We ran r2SCAN+SOC on AgZn3 (Cmmm) (on the lattice of Cd3Ag) and found that its DOS near E_F (about ±0.2 eV) is 0.321 states/eV per atom and its ⟨v_F⟩ is 10.71 10⁵ m/s.
We ran DFT (LDA) on TiTa4 (R-3m) and found that its volume is 17.0 A^3/atom.
We ran r2SCAN+D3(BJ) on ordered BaSe2.5S0.5 (C2) (remark: doubtful: it includes the strain energy of another functional's geometry) and found that its formation energy from the elements is -1.21 eV per atom.
When BaAuZn2Ga (I4mm) is calculated with hybrid DFT (HSE06), the calculated band gap E_g is 0.00 eV.
Measurements on unstrained ZnAl2Se4 (I-4) find a volume of 23.58 Å³/atom (diffraction). We ran DFT-PBEsol on ZnAl2Se4 (P-42m) (-0.75% uniaxial strain along [110]) and found that its volume is 23.3 A^3/atom.
We ran optPBE-vdW on Ag2Ca3 (P-3m1) and found that its DOS near E_F (about ±0.2 eV) is 0.832 states/eV per atom.
When ordered InP0.5As0.5 (P2_1/m) is calculated with DFT (LDA), the v_t (polycrystal) is 2.387 km/s and the Debye temperature (elastic) is 267.1 K.
We ran rVV10 on S2Se4TiZr2 (C2/m) and found that its Hill shear modulus is 23.18 GPa, its isotropic Young's modulus in the Voigt–Reuss–Hill (VRH) scheme is 57.61 GPa, its max. Γ phonon freq. (computed cell) is 296.7 cm⁻¹ and its ν (Hill average) is 0.242.
When Al3As2P (Pmm2) is calculated with DFT-PBEsol, the calculated E_g^dir is 1.265 eV.
We ran DFT (r2SCAN) on HgSc8ZnZr2 (I4/mmm) and found that its lowest zone-centre optic mode frequency (negative when imaginary) is 60.21 cm⁻¹.
When CdSe (Fm-3m) (+1.2% biaxial strain in the (110) plane) is calculated with AM05, the DOS near E_F (about ±0.2 eV) is 0.304 states/eV per atom, the ⟨v_F⟩ is 4.045 10⁵ m/s, the elastic strain energy is 1.753 meV per atom and the ⟨σ_∥⟩ (tension positive) is 1.230 GPa.
We ran RPA@r2SCAN on MgNb2Ti (P4/mmm) and found that its formation energy from the elements is 0.15 eV per atom.